{"formula": "hexagonal Ba2H3NO6", "sg": "No. 189", "case": "-1% strain applied along the [0001] axis", "xc": "PBE+D4", "calculated min. direct gap [eV]": 2.701}
{"formula": "β-Si3N4", "case": "(0001) in-plane biaxial strain of +1.6%", "xc": "PBE+D3", "calculated min. direct gap [eV]": 4.515, "experiment": "unstrained Si3N4 (cubic spinel, Fd-3m): band gap 4.8 eV (powder, soft X-ray absorption and emission spectroscopy)"}
{"formula": "KBBF (Be2KBO3F2)", "case": "biaxially strained by -2.25% in the (0001) plane, cell otherwise fixed", "xc": "r²SCAN", "calculated min. direct gap [eV]": 6.656, "experiment": "unstrained Be2KBO3F2 (R32): optical gap 8.43 eV (UV absorption edge)"}
{"formula": "monoclinic Lu2C2O7", "sg": "No. 12", "xc": "GGA-PBE", "calculated min. direct gap [eV]": 3.875}
{"formula": "trigonal AlBN2", "sg": "No. 156", "xc": "HSE06@PBE", "calculated min. direct gap [eV]": 6.534}
{"formula": "h-WO3", "sg": "No. 191", "case": "at 5 gigapascals", "xc": "GGA-PBEsol", "calculated min. direct gap [eV]": 1.447, "experiment": "WO3 (P21/c) at ambient pressure: smallest direct gap 3.5 eV (direct optical gap, photoelectrochemical)"}
{"formula": "hexagonal Na4NCl", "sg": "No. 187", "xc": "PBE0", "calculated min. direct gap [eV]": 0.653}
{"formula": "Ga2AlAs3", "sg": "P3m1", "case": "-1.6% biaxial strain in the (10-10) plane", "xc": "GW (G0W0@PBE)", "calculated min. direct gap [eV]": 1.283}
{"formula": "LiBr", "case": "ultrathin sheet", "xc": "HSE", "calculated min. direct gap [eV]": 6.576}
{"formula": "rhombohedral Mg2GeSiO6", "sg": "No. 146", "xc": "PBE0@PBE", "calculated min. direct gap [eV]": 7.563}
{"formula": "trigonal Bi2TeSe", "sg": "No. 156", "xc": "GLLB-SC", "remark": "doubtful: the k-points may have missed a band edge, or a crossing of bands", "calculated min. direct gap [eV]": 0.320}
{"formula": "tetragonal H2O", "sg": "No. 102", "xc": "HSE", "calculated min. direct gap [eV]": 7.666, "experiment": "H2O (ice, P63/mmc): optical gap 7.4 eV (ultraviolet absorption edge)"}
{"formula": "hexagonal Mo3WS8", "sg": "No. 187", "case": "(0001) in-plane biaxial strain of +2%", "xc": "HSE06@PBE", "calculated min. direct gap [eV]": 1.884}
{"formula": "monoclinic Al3InNAs3", "sg": "No. 8", "xc": "HSE06@PBE", "calculated min. direct gap [eV]": 1.160}
{"formula": "monoclinic AlIn5As6", "sg": "No. 8", "case": "-1.5% strain applied along the [100] axis", "xc": "revPBE+D3(BJ)", "calculated min. direct gap [eV]": 0.160}
{"formula": "GaAl2N3", "sg": "P3m1", "case": "P3m1 order with 33% unlike pairs", "xc": "r²SCAN+rVV10", "calculated min. direct gap [eV]": 3.607, "experiment": "GaAl2N3 (alloy, P63mc): band gap 4.87 eV (film, optical transmittance and reflectance)"}
{"formula": "orthorhombic In3P2As", "sg": "No. 44", "xc": "GW (G0W0@PBE)", "calculated min. direct gap [eV]": 0.967}
{"formula": "hexagonal LiCsS", "sg": "No. 194", "xc": "r²SCANh", "calculated min. direct gap [eV]": 3.492}
{"formula": "hexagonal ReMg3H7", "sg": "No. 194", "xc": "PBE0@PBE", "calculated min. direct gap [eV]": 4.453}
{"formula": "RuFeS4", "sg": "P2/m", "case": "+1.5% biaxial strain in the (010) plane", "xc": "HSE", "calculated min. direct gap [eV]": 2.274}
{"formula": "wurtzite AlP", "xc": "PBE0", "calculated min. direct gap [eV]": 3.939, "experiment": "AlP (F-43m): smallest direct gap 3.6 eV (298 K)"}
{"formula": "orthorhombic TiBaO3", "sg": "No. 38", "xc": "GW (G0W0@LDA)", "calculated min. direct gap [eV]": 4.173, "experiment": "TiBaO3 (tetragonal, P4mm): smallest direct gap 3.05 eV (single crystal, 298 K, from k^2 extrapolation, optical absorption edge)"}
{"formula": "tetragonal MgBa2Cl4I2", "sg": "No. 139", "case": "at 2 gigapascals", "xc": "HSE06@PBE", "calculated min. direct gap [eV]": 4.705}
{"formula": "TiPtSi", "sg": "F-43m", "case": "-0.8% biaxial strain in the (001) plane", "xc": "PBE0", "calculated min. direct gap [eV]": 3.331}
{"formula": "monoclinic Al2O3", "sg": "No. 12", "case": "in the unit cell of Ga2O3", "xc": "HSE06@PBE", "calculated min. direct gap [eV]": 5.651, "experiment": "unstrained Al2O3 (α, corundum, R-3c): band gap 8.75 eV"}
{"formula": "WMo3Te8", "sg": "Pmm2", "case": "-1% uniaxial strain along [100]", "xc": "HSE06@PBE", "calculated min. direct gap [eV]": 1.255}
{"formula": "monoclinic AlScLa2O6", "sg": "No. 14", "xc": "r²SCANh", "calculated min. direct gap [eV]": 5.948}
{"formula": "tetragonal Cd4YSbO4", "sg": "No. 123", "xc": "HSE", "calculated min. direct gap [eV]": 0.558}
{"formula": "Sn2CO2", "sg": "I-4m2", "xc": "HSE06@PBE", "calculated min. direct gap [eV]": 1.253}
{"formula": "Sr2HfSnO6", "sg": "P4/mmm", "xc": "TPSS", "calculated min. direct gap [eV]": 2.996}
{"formula": "In4SeS3", "sg": "Pm", "xc": "LDA (VWN)", "calculated min. direct gap [eV]": 1.291}
{"formula": "rhombohedral Bi2SeTe2", "sg": "No. 160", "xc": "HSE06@PBE", "calculated min. direct gap [eV]": 0.754, "experiment": "Bi2SeTe2 (R-3m): band gap 0.3 eV (n-type)"}